MACE-MPA-0 (machine-learned potential) gives LaBi3O8 (Cm) (remark: without LO-TO splitting) a highest phonon wavenumber at q = 0 (without LO–TO splitting) of 605 1/cm.

hybrid DFT (HSE06) gives NbYO4 (P-4m2) a computed band gap Eg of 3.15 eV. When NbYO4 (monoclinic fergusonite, C2/c) is measured, the band gap is 4.55 eV (powder, UV-vis diffuse reflectance).

DFT (PBEsol) gives B20 CoSi (P213) (on the lattice of CoGe) a VRH shear modulus G of 79.38 GPa, an E_Hill of 191.8 GPa, a stiffness matrix element C11 of 193.3 GPa, a stiffness matrix element C12 of 67.51 GPa and a stiffness matrix element C44 of 92.75 GPa. As measured, unstrained CoSi (P213) has a C11 of 345.3 GPa (single crystal, 300 K), a C12 of 131.3 GPa (single crystal, 300 K) and a C44 of 115.9 GPa (single crystal, 300 K).

SevenNet-0 (machine-learned potential) predicts that Al4ZnNiMn2 (Pmmm) (biaxially strained by -4.5% in the (001) plane, cell otherwise fixed) has a ΔE vs. the undeformed cell of 53.69 meV atom⁻¹ and an average in-plane stress (tensile positive) of -14.83 GPa.

DFT (PBEsol) predicts that inverse Heusler AlCoMn2 (F-43m) (ε_biax = +0.8% in the (001) plane) (remark: doubtful) has an average volume per atom of 11.3 Å^3/atom.

DFT (PBE) gives NaFeO2 (C2/m) an a-axis lattice constant of 5.374 angstrom, a b lattice parameter of 3.013 angstrom, a lattice constant c of 5.664 angstrom, a theoretical density of 4.237 g/cm³, a mean nearest-neighbour distance of 2.129 angstrom and a lattice parameter β (conventional cell) of 108.7 deg. In the lab, NaFeO2 (phase not stated) shows a density of 4.05 g/cm³.

HSE06@PBE predicts that Al3GaN4 (Pm) has a computed min. direct gap of 4.901 eV. In experiments on Al0.75Ga0.25N (alloy, wurtzite, P63mc), the band gap is 5.25 eV (film, 300 K, deep-UV photoluminescence).

DFT (PBE) gives GaIn2As3 (I-4m2) an average volume per atom of 27.6 Å^3/atom.

GFN1-xTB (tight binding) predicts that SnNb3S8 (R3m) (remark: doubtful: it relaxed to a cell whose proportions differ from the given one's by over 8%) has an electronic DOS in a window of about ±0.4 eV centered on the Fermi energy of 0.809 states/eV per atom, a stiffness matrix element C11 of 109.5 GPa, a stiffness matrix element C12 of 53.11 GPa, a stiffness matrix element C13 of 32.60 GPa, a stiffness matrix element C33 of 121.7 GPa and a stiffness matrix element C44 of -19.51 GPa.

PET-OMat-S (machine-learned potential) predicts that NiCoGeSi (P2_1) has a formation energy of -0.33 eV atom⁻¹.

DFT (LDA) predicts that GaScYN3 (P3m1) has an orientationally averaged effective hole mass (harmonic average) of 0.623 mₑ.

HSE06@PBE gives Sn2YKO6 (P4/mmm) a computed band gap Eg of 2.77 eV.

PBE+U predicts that Mn5SbO8 (R-3m) has a highest spin magnetic moment among all atomic sites of 4.570 μB.

hybrid DFT (HSE06) predicts that HfSiC2 (P3m1) has a computed band gap Eg of 0.98 eV.

GW (G0W0 from PBE) gives zincblende ZnS (F-43m) a computed band gap Eg of 3.39 eV. Experiment gives it a band gap of 3.68 eV (zinc blende, direct, bulk).

PET-OMAD-S (machine-learned potential) gives AlGaInP3 (P3m1) (-2.25% strain along [1-100], no Poisson relaxation) a lowest optical-branch frequency at the BZ center (negative for an imaginary mode) of 51.26 1/cm.